| formula | space group | case | theory | remark | result | experiment |
|---|---|---|---|---|---|---|
| rhombohedral potassium iodate | R3m | - | r2SCAN | - | largest squared coupling factor of the longitudinal thickness mode 52.9 %; maximum longitudinal piezoelectric coefficient d<sub>33</sub> 63.3 pC/N; piezoelectric coefficient e<sub>33</sub> along the direction of its maximum 1.51 C/m2; largest thin-film transverse piezoelectric coefficient e31,f 0.40 C/m2; largest g<sub>33</sub> over all crystal orientations 419.0 mV m/N; max. harvester FoM e<sub>31</sub>,f²/ε 1.1 GPa | - |
| tetragonal Sn<sub>3</sub>NiSr | I4mm | - | r2SCAN | - | maximum phonon frequency ω<sub>max</sub> at the Gamma point (no NAC) 216 1/cm; frequency of the lowest-lying optical mode 71 1/cm; in-phase vibration frequency of Sr and its periodic replicas 97 1/cm | - |
| CsPb(CO3)F | P-6m2 | - | r2SCAN, static, by perturbation theory | - | static Kurtz–Perry effective NLO coefficient d<sub>KP</sub> 5.57 pm/V; maximum static SHG coefficient for parallel polarizations 8.07 pm/V | - |
| rhombohedral ordered In<sub>0.5</sub>Ga<sub>0.5</sub>Se | R3m | - | an independent-particle absorption spectrum (r2SCAN+rVV10, shifted to HSE06's gap) | - | Δn(589 nm) 0.040; RI at 589 nm 2.97; calculated energy of the absorption threshold above the fundamental gap 0.16 eV | - |
| orthorhombic dicopper sulfate | Fddd | - | r2SCAN+D4 | - | cell volume per atom 12.2 Å³ per atom | - |
| β-tin(II) tetraborate | - | - | HSE06 | - | calculated energy gap 4.79 eV | - |
| tetragonal IrPtBa<sub>2</sub>N<sub>2</sub> | P4/mmm | - | PBEsol | - | crystallographic density D<sub>x</sub> 9.13 g/cm³; total DOS at the Fermi energy 0.30 per eV per atom | - |
| hexagonal molybdenum sulfoselenide | P6<sub>3</sub>mc | temperature: 300, bands: hse06, carriers: holes, doping: 19 | derived from HSE06+D3 and from r2SCAN's bands fitted to HSE06's (with spin-orbit coupling) | - | calculated band-gap energy (incl. SOC) 1.16 eV | MoSeS (Janus 1H monolayer, P3m1): optical gap 1.75 eV (monolayer, 77 K, photoluminescence) |
| NaCa2SiN3 | C2/m | - | r2SCAN | without LO-TO splitting | highest phonon wavenumber at q = 0 (without LO–TO splitting) 829 1/cm | - |
| trigonal germanium(IV) oxide | P-3m1 | - | r2SCAN+rVV10 | - | cell volume per atom 10.8 Å³ per atom | GeO2 (P42/mnm): volume 9.20 Å³/atom (diffraction) |
| tetragonal Al<sub>3</sub>PdLa | I4mm | - | r2SCAN | - | cell volume per atom 20.4 Å³ per atom | - |
| orthorhombic Hg<sub>2</sub>(HF<sub>2</sub>)F·2H<sub>2</sub>O | Cmmm | - | r2SCAN+D4 | - | heat of formation -1.15 eV atom⁻¹ | - |